Simulation summary

formula, symmetry, theory, remark, heat of formation [eV/atom], measured
In2NP, P-4m2, LDA, -, -0.1, -
LiZn₃, "P6₃/mmc, No. 194", revTPSS, doubtful: it includes the strain energy of another functional's geometry, -0.1, -
rock-salt PbSe, "Fm3̄m, No. 225", r2SCAN, -, -0.7, formation enthalpy -102.9 kJ/mol (298 K)
AlCu, "P4/nmm, No. 129", PET-OMAD-S (machine-learned potential), -, -0.1, AlCu (C2/m): formation enthalpy -9.8 kcal/mol (298 K)
TaNb, "P4/nmm, No. 129", PET-OMAD-S (machine-learned potential), -, 0.0, -
AlB2-type ScB₂, "P6/mmm, No. 191", r2SCAN, -, -0.9, "formation enthalpy -307 kJ/mol (298 K, solute-solvent drop calorimetry)"
Ti2NbVN4, Cmmm, PET-MAD-S 1.6 (machine-learned potential), -, -1.6, -
ZnSiO₃, "R3̄c, No. 167", r2SCAN, doubtful: it includes the strain energy of another functional's geometry, -2.2, "ZnSiO3 (phase not stated): formation enthalpy -1232 kJ/mol, or -2.554 eV/atom (298 K)"
TiMo, "Pm3̄m, No. 221", PBEsol, -, 0.0, -
A15 Zr₃Sn, "Pm3̄n, No. 223", PET-MAD-S 1.6 (machine-learned potential), -, -0.4, -
Ta₂CSi, "Pmm2, No. 25", LDA, -, -0.2, -
HfZrTi2N4, P4/mmm, rVV10, doubtful: it includes the strain energy of another functional's geometry, -1.7, -
B2NP, P-4m2, LDA, -, -0.6, -
TiAl, P-6m2, PET-OMat-S (machine-learned potential), -, -0.3, "TiAl (L10 (γ), P4/mmm): formation enthalpy -75.3 kJ/mol (298 K)"
AlNiBN, "P4/nmm, No. 129", r2SCAN, -, -0.4, -
Mg₂HgSeTe₂, "I4̄m2, No. 119", PBEsol, -, -0.7, -
SrLi, "Pm3̄m, No. 221", PET-OMat-S (machine-learned potential), -, 0.0, -
LaNi₂B₂C, "I4/mmm, No. 139", PBEsol, -, -0.5, -
Zr₂HfC, "P6₃/mmc, No. 194", PET-OMat-S (machine-learned potential), -, -0.5, -
AgCuSn, "F4̄3m, No. 216", PBEsol, -, 0.0, -
Al3NP2, P3m1, PET-OMAD-S (machine-learned potential), -, -0.6, -
YGaN2, P-4m2, WC, doubtful: it includes the strain energy of another functional's geometry, -0.9, -
AlWC₂, "P6̄m2, No. 187", r2SCAN, -, 0.1, -
InGa₃P₄, "P4̄m2, No. 115", LDA, -, -0.3, -